DFT results

We ran PBE on AgCsF3 perovskite (+2.25% uniaxial strain along [110]) and found that its atomic volume is 19 Å³ per atom. Experimentally, unstrained AgCsF3 (I4/mcm) has a volume of 17.94 Å³/atom (diffraction).

We ran MACE-MPA-0 (machine-learned potential) on LiNaNb2Se6 [R32] (at 1.5 GPa) and found that its atomic volume is 24 Å³ per atom.